Crystal & Symmetry & System & Method & Remark & Result & experiment \\
\hline
antiperovskite Sr3SnO & Pm-3m & +1.6% uniaxial strain along [001], other dimensions held & PBEsol+D3 & - & lowest optical-branch frequency at the BZ center (negative for an imaginary mode) 83.11 cm^-1 & - \\
V$_2$Ru$_3$In & P4/mmm & - & rev-vdW-DF2 & - & enthalpy of formation -0.22 eV atom⁻¹ & - \\
MgTe & R$\bar{3}$m & - & rev-vdW-DF2 & - & lowest optical-branch frequency at the BZ center (negative for an imaginary mode) 60.37 cm^-1 & - \\
Rb$_3$OI & Pm$\bar{3}$m & - & N12 & - & volume per atom 35.0 Å^3/atom & - \\
cubic Mg$_2$Si & - & -3.6% strain applied along the [001] axis & PBEsol+D3(BJ) & - & volume per atom 19.9 Å^3/atom & unstrained Mg2Si (Fm-3m): volume = 21.34 Å³/atom (diffraction) \\
KYS$_2$ & P6$_3$/mmc & - & HSE06 & - & calculated E$_g$^dir 4.015 eV & - \\
RbKAuAs & Ama2 & at 6 GPa & PBEsol & without LO-TO splitting & ω$_{max}$(Γ) 244 cm^-1 & - \\
K2HfWO6 & Fm-3m & - & HSE06 & without LO-TO splitting & ω$_{max}$(Γ) 934 cm^-1 & - \\
NaLaTe$_2$ & R$\bar{3}$m & - & MS0 & - & volume per atom 34.7 Å^3/atom & - \\
Nb$_3$VNi$_4$ & I4mm & - & PET-OMat-S (machine-learned potential) & - & enthalpy of formation -0.13 eV atom⁻¹ & - \\
ordered TiSnTe$_{1.5}$S$_{0.5}$Se$_2$ & P1 & - & SevenNet-l3i5 (machine-learned potential) & - & lowest optical-branch frequency at the BZ center (negative for an imaginary mode) 20.15 cm^-1 & - \\
Sr$_2$AlNbO$_6$ & I4/m & -1.2% strain applied along the [110] axis & PBEsol & - & lowest optical-branch frequency at the BZ center (negative for an imaginary mode) 29.97 cm^-1; mean high-frequency relative permittivity 4.640; n$_∞$ (orientational average) 2.154 & - \\
Zr2Nb2CN & P2/m & - & r2SCAN+D3(BJ) & - & Debye temperature derived from elastic moduli 487.7 K & - \\
Zn$_3$S$_2$Te & Imm2 & - & GW (G0W0 from r2SCAN) & - & calculated E$_g$^dir 2.487 eV & - \\
Ba$_3$Hf$_2$O$_7$ & I4/mmm & +0.75% biaxial strain parallel to (100) & evGW0@r2SCAN & - & calculated band gap 5.01 eV & - \\
La$_2$NbAsO$_8$ & I$\bar{4}$m2 & -1% biaxial strain parallel to (100) & PBEsol & - & volume per atom 15.3 Å^3/atom & - \\